formula; space group; theory; volume per atom [Å³ per atom]; experimental value
CuVF6; P-1; r2SCAN+U; 12; -
Ga2PdBr8; C2/m; r2SCAN+rVV10; 31; volume = 33.46 Å³/atom (diffraction)